First-principles data

PBE+U predicts that monoclinic Rb₂Fe₃HfF₁₂ (space group C2/m) has an average volume per atom of 17.9 Å3/atom.
DFT (PBE) gives trigonal PdNi₆Cu₂Sn₃ (space group P3̄m1) (under 3 GPa) a DOS within ~0.4 eV of E_F of 0.583 states/eV per atom.
DFT (r2SCAN) predicts that trigonal MoC (space group P3m1) has a ΔH_f of 0.13 eV atom⁻¹. In experiments on MoC (phase not stated), the formation enthalpy is -28.5 kJ/mol (298.15 K).
hybrid DFT (HSE06) gives tetragonal Ruddlesden-Popper Sr3Hf2O7 (space group I4/mmm) (at 6 GPa) a calculated band gap E_g of 5.28 eV.
DFT (PBE) gives a 2D slab of HfZrN₂Cl₂ (remark: doubtful) an electron affinity χ of 4.52 eV.
DFT (PBE) predicts that a sheet of In5GaSe6 (remark: doubtful) has an electron affinity χ of 4.49 eV.
DFT (PBEsol) gives rhombohedral ordered Hf₀.₅Zr₀.₅O₂ (space group R3̄m) an average volume per atom of 10.7 Å3/atom.
DFT (PBE) predicts that rhombohedral Ti₂Pt₂GeSi (space group R3m) has a ΔH_f of -0.89 eV atom⁻¹.
DFT (PBE) gives hexagonal SrTiO₃ (space group P6₃/mmc) an average electron effective mass of 0.63 mₑ. As measured, SrTiO3 (Pm-3m) has an electron mass of 1.5 mₑ (a cyclotron mass, at a low temperature, by quantum oscillations, on electron-doped single crystals).
PBE0@PBE predicts that a sheet of WTe2 has an electron affinity χ of 2.83 eV.
Tersoff (force field) predicts that trigonal Ge₅Si₇ (space group P3m1) has an average volume per atom of 21.1 Å3/atom.
PW91 gives hexagonal HgO (space group P6₃mc) a θ_D^el of 116.1 K.
HSE06@PBE predicts that orthorhombic ordered Ge₀.₂₅Si₀.₇₅O₂ (space group Pmmm) (under biaxial strain of +1.6% in the (001) plane) has a calculated smallest direct gap of 5.535 eV.
MACE-MPA-0 (machine-learned potential) predicts that tetragonal La₂RuCuSb₄ (space group P4̄m2) (under biaxial strain of +1% in the (100) plane) has an average volume per atom of 25.7 Å3/atom.
DFT (PBEsol) predicts that tetragonal ordered Mg₀.₇₅Zn₀.₂₅O (space group P4/mmm) (under uniaxial strain of -3% in the [001] direction) has an E_strained − E_unstrained of 7.076 meV atom⁻¹ and a longitudinal stress in uniaxial tension (+) or compression (−) of -8.246 GPa.
DFT-LDA predicts that monoclinic ZrPtSe₄ (space group P2/c) has a calculated smallest direct gap of 0.371 eV.